Calculated properties

DFT-HSE06 predicts that Mn₂PtGe (space group P4/mmm, no. 123) (remark: without LO-TO splitting) has a top optical phonon of 234 cm⁻¹.
PET-MAD-S 1.6 (machine-learned potential) predicts that BaIn₂Ga₂ (space group I4/mmm, no. 139) (+3.6% (110) biaxial strain) (remark: without LO-TO splitting) has a top optical phonon of 175 cm⁻¹.
PET-OMAD-S (machine-learned potential) gives double perovskite Ba₂MgTeO₆ (remark: without LO-TO splitting) a top optical phonon of 704 cm⁻¹. In the lab, it shows a highest zone-centre phonon of 724 cm⁻¹ (powder, Raman).
N12 predicts that rutile VO₂ (space group P4₂/mnm, no. 136) (remark: without LO-TO splitting) has a top optical phonon of 694 cm⁻¹. When VO2 (low-temperature phase, P21/c) is measured, the highest zone-centre phonon is 710 cm⁻¹ (infrared-active, E perpendicular to a_m, infrared spectroscopy).
DFT-PBEsol gives MgZn₂O₃ (space group I4/mmm, no. 139) (+0.8% (001) biaxial strain) (remark: without LO-TO splitting) a top optical phonon of 520 cm⁻¹.
PET-MAD-S 1.6 (machine-learned potential) gives ordered GaP₀.₂As₀.₈ (space group I4̄m2, no. 119) (+0.8% (001) biaxial strain) (remark: without LO-TO splitting) a top optical phonon of 345 cm⁻¹.
DFT-PBEsol gives LaIrNi (space group Imma) (remark: without LO-TO splitting) a top optical phonon of 234 cm⁻¹.
DFT-PBEsol predicts that ZrMo2O8 (space group Pmn21) (+0.8% biaxial strain in the (001) plane) (remark: without LO-TO splitting) has a top optical phonon of 998 cm⁻¹.
DFT-HSE06 predicts that Ca₄GeSe₅ (space group I4, no. 79) (remark: without LO-TO splitting) has a top optical phonon of 206 cm⁻¹.
PET-OMAD-S+D3(BJ) (machine-learned potential) predicts that HgTe (space group F-43m) (-1% uniaxial strain along [111]) (remark: without LO-TO splitting) has a top optical phonon of 122 cm⁻¹. Measurements on HgTe (zinc blende, F-43m) find a highest zone-centre phonon of 116 cm⁻¹ (film, 1.5 K, resonant Raman scattering).
MACE-MPA-0 (machine-learned potential) gives Nb6AlBi (space group Pm-3) (remark: without LO-TO splitting) a top optical phonon of 202 cm⁻¹.
DFT-r2SCAN gives B2 CoGa (space group Pm3̄m, no. 221) ((111)-plane biaxial strain: +3%, cell clamped out of plane) (remark: without LO-TO splitting) a top optical phonon of 238 cm⁻¹.
DFT-HSE06 predicts that BePbGe2P4 (space group I-4) (remark: without LO-TO splitting) has a top optical phonon of 456 cm⁻¹.
SevenNet-0 (machine-learned potential) predicts that AgNiP (space group P6̄m2, no. 187) (remark: doubtful: it relaxed to a cell whose proportions differ from the given one's by over 8%; without LO-TO splitting) has a top optical phonon of 402 cm⁻¹.
DFT-PBEsol predicts that LaCoH₆ (space group R3̄m, no. 166) ((0001)-plane biaxial strain: -1.5%, cell clamped out of plane) (remark: without LO-TO splitting) has a top optical phonon of 1939 cm⁻¹.
DFT-r2SCAN predicts that CsAgPbF6 (space group P312) (remark: without LO-TO splitting) has a top optical phonon of 490 cm⁻¹.
DFT-PBEsol gives La₂Ru₃Pt (space group R3̄m, no. 166) (lattice fixed to that of La₂Ru₃Co) (remark: without LO-TO splitting) a top optical phonon of 264 cm⁻¹.
MACE-MPA-0 (machine-learned potential) predicts that Ti3Se (space group Cmcm) (on the lattice of Ti3S) (remark: without LO-TO splitting) has a top optical phonon of 292 cm⁻¹.
PET-MAD-S 1.6+D3(BJ) (machine-learned potential) gives In4GeSb2S (space group I-42m) (remark: without LO-TO splitting) a top optical phonon of 223 cm⁻¹.
DFT-PBEsol gives Ba₂CuS₃ (space group Immm, no. 71) (remark: without LO-TO splitting) a top optical phonon of 312 cm⁻¹.
DFT-PBEsol gives MoIr (space group P4/mmm) (remark: without LO-TO splitting) a top optical phonon of 171 cm⁻¹.
DFT-PBEsol predicts that NiAlGe (space group F4̄3m, no. 216) (under 16 GPa) (remark: without LO-TO splitting) has a top optical phonon of 350 cm⁻¹.
DFT-HSE06 gives Cd₃HgZn₂Te₆ (space group P3m1, no. 156) (under 0.5 GPa) (remark: without LO-TO splitting) a top optical phonon of 190 cm⁻¹.
DFT-r2SCAN predicts that ordered Mg₀.₄Cd₀.₆Se₀.₂Te₀.₈ (space group R3m, no. 160) (+1.6% (101̄0) biaxial strain) (remark: without LO-TO splitting) has a top optical phonon of 294 cm⁻¹.